Computed values

| formula | symmetry | functional | atomic volume [Å³/atom] | experiment |
|---|---|---|---|---|
| rhombohedral B6Nb2Ti | R-3m | r2SCAN | 9.0 | - |
| orthorhombic Cu4Pt5Ti | Cmmm | r2SCAN | 13.7 | - |
| spinel O4SiZn2 | - | r2SCAN | 9.6 | O4SiZn2 (R-3): volume = 12.42 Å³/atom (diffraction) |
| CuPo | P63mc | r2SCAN+rVV10 | 26.9 | - |
| rhombohedral In3O6Sc | R-3 | r2SCANh | 12.7 | - |
| orthorhombic Ba2O3Pd | Immm | HSE06 | 17.4 | volume = 17.39 Å³/atom (diffraction) |
| Ti(NO3)4 | P21/c | r2SCAN+rVV10 | 12.2 | volume = 13.18 Å³/atom (diffraction) |
| tetragonal Cu2MgSnTe4 | I-42m | r2SCAN+rVV10 | 29.5 | - |
| rhombohedral Bi2CsO12Ta3Tl2 | R-3m | r2SCAN | 19.4 | - |
| hexagonal Ir3Ru3V2 | P-6m2 | r2SCAN | 13.6 | - |
| rhombohedral Ag14Ba2Cu3 | R-3m | r2SCAN | 19.4 | - |
| Mg4Cd4Zn7GeSe16 | P-4 | HSEsol | 25.0 | - |
| tetragonal As2BaN4 | I422 | HSE06 | 17.1 | - |
| rhombohedral Co2Ir3 | R-3m | r2SCAN | 13.1 | - |
| orthorhombic CsPt4Te2 | Cmmm | r2SCAN | 24.8 | - |
| orthorhombic CuKNi2O6 | Cmcm | r2SCAN | 13.2 | - |
| monoclinic N24Si17Ti | Pm | r2SCAN | 10.6 | - |
| cubic perovskite O3RbTa | - | HSEsol | 12.8 | O3RbTa (C2/m): volume = 16.53 Å³/atom (diffraction) |
| monoclinic Be2MgO10Si2Y2 | P21/c | r2SCAN | 10.7 | - |
| hexagonal As2GeTe4 | P63mc | rev-vdW-DF2 | 28.3 | - |
| orthorhombic B2N4Sr3 | Cmmm | r2SCAN | 16.6 | - |
| rhombohedral Mo11N16 | R-3m | r2SCAN | 10.0 | - |
| orthorhombic Ni3Pt13 | Amm2 | r2SCAN | 14.6 | - |
| cubic Al7Cu16La6 | Fm-3m | r2SCAN | 17.5 | - |